Computed values

TiSi2O6 (space group C222) (+3% biaxial strain in the (001) plane, other dimensions held) was studied in PW91, where its strain energy per atom equals 19.29 meV/atom and its average in-plane stress (tensile positive) equals 6.483 GPa.
Within PBEsol, Bi (space group C2/m) is found to have a density of states N(E) averaged over approximately E_F ± 0.4 eV of 0.538 states/eV per atom.
Al6P2NAs3 (space group P31m) was studied in PBE, where its CBM effective mass equals 0.17 m_0.
SnSiGeO6 (space group P1) was studied in PBE (remark: doubtful), where its reciprocal of the direction-averaged inverse hole effective mass equals 3.868 m_0.
Ga2In3YN6 (space group P3m1) (on the lattice of YSc3Ga2N6) was studied in r2SCAN, where its calculated direct band gap equals 1.599 eV.
Within GFN1-xTB (tight binding), WNbS3Se (space group P3m1) (+1.5% biaxial strain in the (0001) plane) (remark: doubtful: it relaxed to a cell whose proportions differ from the given one's by over 8%) is found to have a volume of 17.5 A^3/atom.
Within MACE-MPA-0 (machine-learned potential), ordered RuGe0.5Si0.5 (space group P2_1) (+1.6% uniaxial strain along [010], other dimensions held) is found to have a strain energy per atom of 2.657 meV/atom and a uniaxial tensile stress (negative in compression) of 3.731 GPa.
HgMn3S2Te2 (space group P3m1) was studied in PBEsol, where its volume equals 26.1 A^3/atom.
Within SevenNet-0 (machine-learned potential), fct PtFe is found to have a C44 of 81.72 GPa, a Hill-averaged Poisson ratio of 0.356, a longitudinal sound speed in the polycrystalline material of 4.184 km/s, a shear sound speed (polycrystalline) of 1.976 km/s and a θ_D^el of 274.4 K. As measured, PtFe (L1_0, P4/mmm) has a Debye temperature of 340 K (correlated Debye model).
Within PBE, ordered Hg0.5Zn0.5Se (space group P3m1) (remark: doubtful) is found to have a C44 of 15.83 GPa, a Hill-averaged Poisson ratio of 0.337, a longitudinal sound speed in the polycrystalline material of 3.288 km/s, a shear sound speed (polycrystalline) of 1.628 km/s and a θ_D^el of 181.2 K.
FeB (space group Pnma) (+2.4% uniaxial strain along [010], other dimensions held) was studied in WC, where its magnetic moment per atom equals 0.55 μB/atom. In the lab, FeB (Pnma) shows a net moment of 0.55 μB/atom (from magnetic isotherms, on a polycrystal).
MgSnN2 (space group R3m) (+1% biaxial strain in the (11-20) plane) was studied in PET-MAD-S 1.6 (machine-learned potential) (remark: without LO-TO splitting), where its ω_max(Γ) equals 689 cm^-1.
Cd3S2Se (space group I4/mmm) was studied in LDA, where its formation energy equals -0.54 eV/atom.
Within PBE+U, ordered Cd0.5Zn0.5Se0.75Te0.25 (space group Pm) is found to have a reciprocal of the direction-averaged inverse hole effective mass of 0.235 m_0.
Within PBEsol, Sr2ZrNbO6 (space group P4/mmm) is found to have a formation energy of -3.15 eV/atom.
Within PBE, Sn4Mn6LuGe2 (space group P6/mmm) is found to have a magnetic moment per atom of 0.97 μB/atom.
Within GW (G0W0 from PBE), ordered InGa0.5Al0.5S3 (space group P-6m2) (at 4 GPa) is found to have a calculated VBM–CBM gap of 1.62 eV.
Within SevenNet-l3i5 (machine-learned potential), AuLa (space group Cmcm) (at 0.5 GPa) is found to have a volume of 27.9 A^3/atom.
Within PBEsol, an atomically thin sheet of ZrHf2S2Se4 (+2.25% uniaxial strain in its plane, at right angles to a shortest lattice vector) is found to have an electron affinity (EA) of 5.08 eV.
Within HSEsol, ZrHf2SiO8 (space group Pmm2) is found to have a calculated VBM–CBM gap of 3.23 eV.
Within r2SCANh, TiO2 (space group P3221) is found to have a calculated VBM–CBM gap of 4.81 eV. As measured, TiO2 (anatase, I41/amd) has a band gap of 3.14 eV (powder, single-beam photoacoustic spectroscopy).
Within MACE-MPA-0 (machine-learned potential), In9Co2K (space group P6/mmm) (-3% biaxial strain in the (10-10) plane) is found to have a volume of 23.8 A^3/atom. Experiment gives unstrained In9Co2K (P6/mmm) a volume of 23.63 Å³/atom (293 K, diffraction).
Sc2InAlN4 (space group P4/mmm) was studied in SevenNet-0 (machine-learned potential), where its volume equals 11.3 A^3/atom.
NbVO2F3 (space group P-1) was studied in r2SCAN, where its calculated k-mesh bandgap (can be wider than the actual bandgap, values under 0.1 eV given as 0) equals 0.21 eV.